Computed values

According to HSE12s, tungsten digermanide (space group I4/mmm, No. 139) has a volume per atom of 14.9 Å³ per atom.
According to DFT-r2SCAN, Co$_2$InAg$_3$Cu$_4$ (space group Amm2, No. 38) has a density of states N(E) averaged over approximately E$_F$ ± 0.2 eV of 0.428 states/eV per atom, a spin polarization ratio near the Fermi energy of -25.56 % and a largest local spin magnetic moment μ$_{spin}$ of 1.869 Bohr magnetons.
According to PET-OMat-S (machine-learned potential), FeZn$_2$Al$_6$ (space group P$\bar{6}$2m, No. 189) (biaxial ε$_∥$ = +0.5%, (0001) plane) has an E(ε) − E(0) of 0.373 meV per atom and a direction-averaged in-plane stress σ$_{ip}$ (positive for tension) of 0.789 GPa.
According to DFT-PBEsol, Au$_4$Ga$_3$P$_3$ (space group P3m1, No. 156) has a volume per atom of 18.4 Å³ per atom.
At the DFT-r2SCAN level, W3Co4Ag (space group P3m1) shows a computed band gap E$_g$ of 0.00 eV.
At the DFT-r2SCAN level, Zr$_4$Co$_3$NiSi$_4$ (space group Pm, No. 6) shows an a of 6.464 Å, a lattice parameter b of 3.824 Å, a unit-cell edge length c of 7.127 Å, a theoretical density of 6.718 g/cm3, an avg. NN distance r$_{NN}$ of 2.459 Å and a cell angle beta (conventional cell) of 90.17 deg.
At the SevenNet-0 (machine-learned potential) level, LiLaTi2O6 (space group Amm2) (remark: without LO-TO splitting) shows an ω$_{max}$(Γ) of 739 cm-1.
According to DFT (LDA), CdZnSe2 (space group P3m1) has a formation energy from the elements of -0.50 eV atom⁻¹.
At the BLYP level, Ni5Cu2Al7 (space group Cmmm) shows a density of states N(E) averaged over approximately E$_F$ ± 0.4 eV of 0.307 states/eV per atom.
At the WC level, Ti$_5$Ir$_3$ (space group Im$\bar{3}$m, No. 229) shows a volume per atom of 14.8 Å³ per atom.
According to MACE-MPA-0 (machine-learned potential), VIr$_4$Si$_5$ (space group P3m1, No. 156) has a Voigt–Reuss–Hill shear modulus of 31.34 GPa, a polycrystalline Young's modulus (Hill) of 88.77 GPa, an elastic stiffness constant C$_{11}$ of 180.8 GPa, an elastic stiffness constant C$_{12}$ of 161.5 GPa, an elastic stiffness constant C$_{13}$ of 155.8 GPa and an elastic stiffness constant C$_{33}$ of 338.8 GPa.
At the TM level, TiTaWCo (space group F$\bar{4}$3m, No. 216) shows a density of states N(E) averaged over approximately E$_F$ ± 0.2 eV of 0.462 states/eV per atom and an average Fermi velocity of 3.001 10⁵ m/s.
According to HSE12s, Sn$_4$SbAs$_2$ (space group Fmm2, No. 42) has a density of states N(E) averaged over approximately E$_F$ ± 0.4 eV of 0.290 states/eV per atom.
According to DFT-r2SCAN, hexagonal Mn3Ge (space group P63/mmc) (-0.75% uniaxial strain along [0001]) has a density of states N(E) averaged over approximately E$_F$ ± 0.2 eV of 0.717 states/eV per atom, a largest local spin magnetic moment μ$_{spin}$ of 3.505 Bohr magnetons, an E(ε) − E(0) of 0.390 meV per atom and a stress along the uniaxial loading direction (positive for tension) of -1.289 GPa. Experimentally, unstrained Mn3Ge (hexagonal, breathing kagome, P63/mmc) has an ordered moment of 2.2 μB (for Mn, 10 K, polarized neutron diffraction).
According to DFT-r2SCAN, B6P5As (space group Cm) has a minimum first-shell coordination distance d$_{min}$ of B of 1.936 Å and a distance from B to its farthest first-shell neighbor of 2.055 Å.
According to PBEsol+DMFT, Ti$_2$Nb$_6$C$_4$AsP$_3$ (space group Cm, No. 8) has a computed band gap E$_g$ of 0.00 eV.
According to DFT-HSE06, Nb$_3$Si$_2$ (space group P4/mbm, No. 127) has a volume per atom of 15.7 Å³ per atom.
According to HSE12s, InAsSSe2 (space group P3m1) has a computed band gap E$_g$ of 0.93 eV.
According to DFT-r2SCAN, ZnHF (space group Pmn2$_1$, No. 31) (fixed MgHF cell) has an avg. NN distance r$_{NN}$ of 1.897 Å and a ⟨d$_{NN}$⟩ (Zn site, 6-fold coordination) of 1.972 Å.
At the DFT-r2SCAN level, Sc$_3$Ir$_2$Cd$_3$ (space group P$\bar{6}$2m, No. 189) shows an elastic stiffness constant C$_{33}$ of 159.0 GPa, an elastic stiffness constant C$_{44}$ of 43.15 GPa, a Poisson's ratio (Voigt–Reuss–Hill average) of 0.327, an isotropic aggregate V$_P$ of 4.197 km/s, a transverse sound velocity v$_t$ of the polycrystalline aggregate of 2.130 km/s and an elastic Debye temperature θ$_D$ of 264.5 K.
At the revTPSS level, VTaNbN$_3$ (space group P3m1, No. 156) (P = 6 GPa) shows a density of states N(E) averaged over approximately E$_F$ ± 0.2 eV of 0.582 states/eV per atom.
At the DFT-PBEsol level, Ti$_3$GeN$_2$ (space group P6$_3$/mmc, No. 194) (biaxial ε$_∥$ = -1.5%, (11$\bar{2}$0) plane) shows a computed band gap E$_g$ of 0.00 eV.
At the PET-MAD-S 1.6 (machine-learned potential) level, zinc-blende InSb (space group F-43m) (+0.8% biaxial strain in the (110) plane) shows an E(ε) − E(0) of 1.272 meV per atom and a direction-averaged in-plane stress σ$_{ip}$ (positive for tension) of 0.698 GPa.
At the DFT-PBEsol level, BaRhRuSn2 (space group P4/nmm) (remark: doubtful) shows a refractive index at a wavelength of 589 nm of 2.174.